DFT results

In4PAsSb2 in No. 121, Sn_In center, on 1 of 16 sublattice sites by r2SCAN → cell length a 6.347 Å, c 12.43 Å, average distance from the impurity site to the 4 nearest atoms 2.743 Å, per-atom volume change ΔV/V0 0.557 %
rhombohedral bismuth selenide, Bi-site Al, 1-in-14 replacement by r2SCAN+rVV10 → cell length a 4.111 Å, c 29.27 Å, average distance from the impurity site to the 6 nearest atoms 2.633 Å, per-atom volume change ΔV/V0 -1.637 %
Mg4SSe3 in No. 31, Cl_S center, on 1 of 4 sublattice sites by r2SCAN → cell length a 8.400 Å, lattice parameter b 7.272 Å, c 6.783 Å, average distance from the impurity site to the 4 nearest atoms 2.649 Å, per-atom volume change ΔV/V0 2.176 %
VCaAs2O8 in No. 12 by PBEsol → cell length a 8.020 Å, lattice parameter b 5.477 Å, c 6.965 Å, ρ 4.006 g/cm³, ⟨dNN⟩ 1.760 Å, conventional-cell β 91.61 deg
Al4GaIn2P7 in No. 8, Zn_Al center (site 4 of 4), on 1 of 8 sublattice sites by r2SCAN → cell length a 17.30 Å, lattice parameter b 3.917 Å, c 9.708 Å, average distance from the impurity site to the 4 nearest atoms 2.374 Å, per-atom volume change ΔV/V0 -0.263 %
V3Mn4Si in R-3m by PBEsol → cell length a 3.981 Å, c 19.61 Å
TlAuS2 in No. 127, Ga_Tl center, on 1 of 8 sublattice sites by r2SCAN → cell length a 7.549 Å, c 3.495 Å, average distance from the impurity site to the 14 nearest atoms 3.455 Å, per-atom volume change ΔV/V0 -1.196 %
CuAu-ordered CuInS2 in P-4m2, Pt substituting for Cu, 1 in 8 by r2SCAN → cell length a 3.915 Å, c 5.551 Å, average distance from the impurity site to the 4 nearest atoms 2.549 Å, per-atom volume change ΔV/V0 0.212 %
Ga4BAs3Sb2 in No. 160 by r2SCAN → cell length a 4.014 Å, c 49.45 Å
MgY2Sc in P4/mmm by r2SCAN → cell length a 3.661 Å, c 8.542 Å, ρ 3.584 g/cm³, ⟨dNN⟩ 3.352 Å, shortest nearest-neighbor distance 3.348 Å
B20 AlPt, Mg_Al center, x_Mg = 12.5% by r2SCAN → cell length a 4.898 Å, average distance from the impurity site to the 7 nearest atoms 2.675 Å, per-atom volume change ΔV/V0 1.216 %
Ba2InTe4 in P21/m, Y substituting for Ba (11-fold site), 1 in 8 by r2SCAN → cell length a 8.205 Å, lattice parameter b 7.038 Å, c 9.746 Å, average distance from the impurity site to the 11 nearest atoms 3.570 Å, per-atom volume change ΔV/V0 -1.088 %
Mg2Ge2PAs3 in No. 5 by HSE06 → cell length a 12.41 Å, lattice parameter b 5.921 Å, c 5.880 Å, ρ 3.905 g/cm³, ⟨dNN⟩ 2.425 Å, conventional-cell β 117.8 deg
cinnabar-type CdTe by PBEsol → cell length a 4.524 Å, c 10.26 Å
Zn3MgBa2Si4 in No. 115, La_Ba center, on 1 of 8 sublattice sites by r2SCAN → cell length a 4.444 Å, c 10.71 Å, average distance from the impurity site to the 16 nearest atoms 3.365 Å, per-atom volume change ΔV/V0 -1.008 %
PuNiC2 in Amm2 by PBEsol → cell length a 3.582 Å, lattice parameter b 4.501 Å, c 5.931 Å, ρ 11.35 g/cm³, ⟨dNN⟩ 1.834 Å, shortest nearest-neighbor distance 1.397 Å
Mo6CaS8 in No. 148, P_S center (next to 1 Ca and 3 Mo), on 1 of 16 sublattice sites by r2SCAN → cell length a 9.222 Å, c 11.46 Å, average distance from the impurity site to the 4 nearest atoms 2.509 Å, per-atom volume change ΔV/V0 0.259 %
Cs2LiMnO4 in Cmc21, N substituting for O (site 2 of 3), 1 in 16 by HSE06 → cell length a 6.003 Å, lattice parameter b 12.32 Å, c 8.206 Å, average distance from the dopant atom to the nearest neighboring atom 1.568 Å, per-atom volume change ΔV/V0 0.634 %
Hg4MgS2Se3 in No. 44 by r2SCAN → cell length a 4.285 Å, lattice parameter b 4.286 Å, c 29.97 Å, ρ 6.806 g/cm³, ⟨dNN⟩ 2.595 Å, average distance from Mg to its 4 nearest neighbors 2.570 Å
KAs2 in No. 12, Cs_K center, on 1 of 12 sublattice sites by r2SCAN → cell length a 13.22 Å, lattice parameter b 3.654 Å, c 9.028 Å, average distance from the impurity site to the 10 nearest atoms 3.632 Å, per-atom volume change ΔV/V0 1.735 %
GaAl5Sb6 in R3, Hg substituting for Ga, 1 in 4 by r2SCAN → cell length a 7.545 Å, c 21.57 Å, average distance from the impurity site to the 4 nearest atoms 2.777 Å, per-atom volume change ΔV/V0 0.599 %
Sn3Ge3STe5 in No. 1 by PBEsol → cell length a 4.249 Å, lattice parameter b 7.482 Å, c 11.26 Å
GeS2 in No. 43 by r2SCAN → cell length a 11.20 Å, lattice parameter b 22.71 Å, c 7.919 Å [expt.: a = 11.66, b = 22.34, c = 6.86 Å (diffraction, on the paper's own axes)]
In3Au2 in No. 164, Ag_Au center, x_Ag = 16.7% by r2SCAN → cell length a 4.583 Å, c 6.387 Å, average distance from the impurity site to the 11 nearest atoms 3.103 Å, per-atom volume change ΔV/V0 -0.032 %